HfTi3O8 [P2], -1% uniaxial strain along [001]
functional: revPBE
calculated energy band gap: 2.8 eV

tetragonal Pd2Zn3 [P4/mmm]
functional: WC
DOS near E_F (about ±0.2 eV): 0.234 states/eV per atom

tetragonal GeZrO4 [P-4m2]
functional: PBE
mean atomic volume: 11 Å3/atom
experimental value: GeZrO4 (I41/a): volume = 10.41 Å³/atom (diffraction)

tetragonal Sc2InGaN4 [I4/mmm], +1.5% equibiaxial strain in (001)
functional: PBE
calculated energy band gap: 0.2 eV

tetragonal ordered Ga0.4Al0.6As [I-4m2], under biaxial strain of +1.6% in the (001) plane, other dimensions fixed
functional: revPBE+D3(BJ)
electron effective mass: 0.09 m₀

wurtzite indium antimonide, +1% equibiaxial strain in (11-20)
functional: PBE
mean atomic volume: 37 Å3/atom
experimental value: unstrained InSb (F-43m): volume = 34.12 Å³/atom (diffraction)

tetragonal Ru2PtNi [P4mm], +2.4% equibiaxial strain in (001)
functional: PBE
cell length a: 2.761 angstrom
c-axis lattice parameter: 7.271 angstrom
density: 13.65 g/cm^3
average nearest-neighbor distance ⟨d_NN⟩: 2.627 angstrom
shortest bond length from Ni to its first coordination sphere: 2.619 angstrom
longest center-to-vertex distance in the Ni coordination polyhedron: 2.761 angstrom

trigonal Al3PAs2 [P3m1], +1.2% equibiaxial strain in (0001)
functional: HSE06
calculated minimum direct band gap: 2.794 eV

orthorhombic ordered Si0.5Ge0.5 [Pmm2], +1.6% equibiaxial strain in (001)
functional: PBE0@PBE
calculated minimum direct band gap: 1.545 eV

Li2VO3 [Cc]
functional: PET-OMat-S (machine-learned potential)
bulk modulus B: 105 GPa

tetragonal ZnGa6SiN8 [P-42m], [110], [001] shear strain component = +3.6%
functional: AM05
hole eff. mass (directional harmonic avg.): 0.501 m₀

chalcopyrite magnesium silicon nitride
functional: MACE-MPA-0+D3(BJ) (machine-learned potential)
mean atomic volume: 11 Å3/atom

AlB3N4 [Imm2], at 3 GPa
functional: GFN1-xTB (tight binding)
mean atomic volume: 10 Å3/atom

trigonal In3Al3N4As2 [P3m1], under biaxial strain of +1.5% in the (0001) plane, other dimensions fixed
functional: MACE-MPA-0 (machine-learned potential)
ΔE vs. the undeformed cell: 5.061 meV/atom
direction-averaged in-plane stress σ_ip (positive for tension): 3.024 GPa

hexagonal YTiO3 [P6_3/mmc]
functional: PBE
DOS near E_F (about ±0.2 eV): 0.512 states/eV per atom
spin polarization near E_F: 48.61 %
largest single-site spin moment (m_max): 0.172 μB
ΔE relative to R-3c: -66.65 meV/atom
experimental value: YTiO3 (Pnma): ordered moment = 0.753 μB (for Ti, the component along the 7.6 Å axis, at 2 K, by neutron diffraction, on a powder)

cubic zinc sulfate (ZnSO4) [F-43m]
functional: vdW-DF-cx
calculated energy band gap: 4.3 eV

HgZnTe2 [P-4m2], -0.75% uniaxial strain along [110]
functional: LDA
calculated energy band gap: 0.0 eV

tetragonal hafnium germanate (HfGeO4) [P-42_1m], -1.2% equibiaxial strain in (001)
functional: PW91
electron effective mass: 0.46 m₀

hexagonal NaTlO [P6_3mc], under biaxial strain of +1% in the (0001) plane, other dimensions fixed
functional: WC
calculated energy band gap: 0.9 eV

AlB3N2P2 [P3m1], at 1.5 GPa
functional: LDA
DOS near E_F (about ±0.2 eV): 0.155 states/eV per atom

Na2HCl [R-3m], +1% biaxial strain in the (10-10) plane
functional: PBEsol
mean atomic volume: 18 Å3/atom

WMoCo6 [P-6m2], +3.6% shear strain between [1-100] and [0001]
functional: PBEsol
DOS near E_F (about ±0.2 eV): 0.795 states/eV per atom
spin polarization near E_F: -6.06 %
largest single-site spin moment (m_max): 0.304 μB
ΔE vs. the undeformed cell: 5.992 meV/atom
τ: 4.739 GPa

hexagonal palladium silicide, under uniaxial strain of +2.4% in the [1-100] direction, other dimensions fixed
functional: PET-MAD-S 1.6 (machine-learned potential)
ΔE vs. the undeformed cell: 5.617 meV/atom
uniaxial stress (tension positive): 5.160 GPa

orthorhombic Zr2NiSi4 [Cmcm]
functional: PBE
cell length a: 3.698 angstrom
b-axis length: 32.71 angstrom
c-axis lattice parameter: 3.685 angstrom